{"formula": "cubic double perovskite strontium chromium rhenium oxide", "case": "(111) in-plane biaxial strain of -3.6%", "xc": "PBEsol", "remark": "doubtful", "V/N [Å³/atom]": 11.2}
{"formula": "rock-salt carborundum", "lab value": "SiC (R3m): volume = 10.35 Å³/atom (diffraction)", "xc": "PBEsol", "V/N [Å³/atom]": 8.3}
{"formula": "Ge2Sc2Te5", "sg": "P-3m1, trigonal", "case": "uniaxially strained by +3% along [1-100]", "xc": "LDA", "V/N [Å³/atom]": 27.6}
{"formula": "L10 AuCu", "lab value": "volume = 14.39 Å³/atom (diffraction)", "xc": "PW91", "remark": "doubtful: it relaxed to a cell whose proportions differ from the given one's by over 8%", "V/N [Å³/atom]": 15.2}
{"formula": "TaW2CuAl7", "sg": "Cm, monoclinic", "xc": "PBE", "V/N [Å³/atom]": 15.2}
{"formula": "KLiTe", "sg": "P4/nmm", "lab value": "volume = 30.12 Å³/atom (diffraction)", "xc": "SevenNet-l3i5 (machine-learned potential)", "V/N [Å³/atom]": 30.4}
{"formula": "TiWRu3Ni3", "sg": "Pmm2, orthorhombic", "case": "(100) in-plane biaxial strain of +1.5%", "xc": "PET-OMat-S (machine-learned potential)", "V/N [Å³/atom]": 13.3}
{"formula": "Al2SeS", "sg": "P-6m2, hexagonal", "case": "(0001) in-plane biaxial strain of -1.2%", "xc": "PET-OMAD-S+D3(BJ) (machine-learned potential)", "V/N [Å³/atom]": 21.4}
{"formula": "marcasite-type osmium diphosphide", "sg": "Pnnm, orthorhombic", "lab value": "volume = 14.64 Å³/atom (diffraction)", "xc": "r²SCAN", "V/N [Å³/atom]": 14.8}
{"formula": "Co2NiGe6", "sg": "P-3m1, trigonal", "case": "under 12 GPa pressure", "xc": "LDA", "V/N [Å³/atom]": 13.4}
{"formula": "CsRb", "sg": "P4/mmm, tetragonal", "xc": "PBE", "V/N [Å³/atom]": 101.8}
{"formula": "stishovite (SiO2)", "sg": "P42/mnm", "lab value": "volume = 7.77 Å³/atom (diffraction)", "xc": "r2SCAN+D3(BJ)", "V/N [Å³/atom]": 7.7}
{"formula": "Ru2Cl3Br3", "sg": "Pm, monoclinic", "case": "(001) in-plane biaxial strain of +1%", "xc": "PBE+D3(BJ)", "V/N [Å³/atom]": 24.8}
{"formula": "SiSBr2", "sg": "C2/m", "xc": "rVV10", "V/N [Å³/atom]": 26.6}
{"formula": "wurtzite gallium monoarsenide", "lab value": "GaAs (F-43m): volume = 22.59 Å³/atom (diffraction)", "xc": "LDA", "V/N [Å³/atom]": 22.4}
{"formula": "YSc2In2N5", "sg": "Cm, monoclinic", "xc": "SevenNet-l3i5 (machine-learned potential)", "V/N [Å³/atom]": 12.9}